Computed values

We ran r²SCAN on ordered Mg$_{0.25}$Zn$_{0.75}$Au [R-3m] and found that its formation enthalpy is -0.32 eV/atom.

We ran r²SCAN on La$_{2}$Ti$_{4}$O$_{11}$ [P6$_{3}$] and found that its formation enthalpy is -3.47 eV/atom.

We ran rev-vdW-DF2 on orthorhombic antimony selenide and found that its formation enthalpy is -0.25 eV/atom. Experiment gives it a formation enthalpy of -128 kJ/mol (at 298.15 K, by direct synthesis calorimetry).

When MgCd7Te16 [P-1] is calculated with r²SCAN, the formation enthalpy is -0.36 eV/atom.